Simulation summary

formula	space group	case	functional	remark	result	measured
AgCd₃Sc₈	C2/m, monoclinic	-	r²SCAN	-	cell length a 9.243 angstrom; b-axis length 9.246 angstrom; unit-cell parameter c 6.794 angstrom; crystal density 4.893 g/cm³; average nearest-neighbor distance ⟨dNN⟩ 3.050 angstrom; lattice parameter β (conventional cell) 109.8 degrees	-
PbPtBa	P2₁3, cubic	-	r²SCAN	-	crystal density 9.291 g/cm³; average nearest-neighbor distance ⟨dNN⟩ 2.896 angstrom; cell length a 7.280 angstrom; mean distance d_avg of the 3 nearest atoms from the Pb site 2.674 angstrom	-
palladium monosilicide (PdSi)	Pm3̄m, cubic	-	r²SCAN	-	bulk elastic modulus 162 GPa	-
Ga₂CuPt₄La	C2/m, monoclinic	-	SevenNet-l3i5 (machine-learned potential)	-	volume per atom 17.6 A^3/atom	-
Ca3PbH2	Cmcm	-	HISS	-	calculated band gap 0.67 eV	-
C₁₄H₄S₁₂	P1̄, triclinic	-	HSE06+D3	-	volume per atom 16.2 A^3/atom	volume 15.67 Å³/atom (292 K, diffraction)
C₂As₂F₁₂N₂Te₄	P2₁/c, monoclinic	at 2 gigapascals	DSH	-	calculated direct band gap 2.960 eV	-
barium iron tantalate (Ba₂FeTaO₆)	P4/mmm, tetragonal	ε_biax = -1.6% in the (001) plane	PET-OMat-S (machine-learned potential)	not the ground state	volume per atom 13.6 A^3/atom	-
potassium tetrachloroaurate (KAuCl₄)	C2/c, monoclinic	lattice fixed to that of RbAuCl₄	HSE	-	calculated band gap 3.21 eV	-
carbon dioxide (CO₂)	P4₂/mnm, tetragonal	at 0.5 gigapascals	GLLB-SC	doubtful	harmonic average of the effective mass of holes over crystal directions 3.233 m_0	-
alpha-Al₄SiC₄	-	(0001)-plane biaxial strain: -3%, cell clamped out of plane	r²SCAN-L	-	harmonic average of the effective mass of holes over crystal directions 1.087 m_0; strain energy 34.29 meV/atom; ⟨σ∥⟩ (tension positive) -17.28 GPa	-
Ca3W2N6	I4/mmm	-	r²SCAN	-	average DOS within approximately ±0.4 eV of the Fermi level 0.080 states/eV per atom	-